| Crystal | Symmetry | experiment | Functional | Calculated E_gap [eV] |
|---|---|---|---|---|
| ruthenium monosilicide | Fm-3m | RuSi (P213): band gap = 0.26 eV (electrical transport) | rSCAN | 0.00 |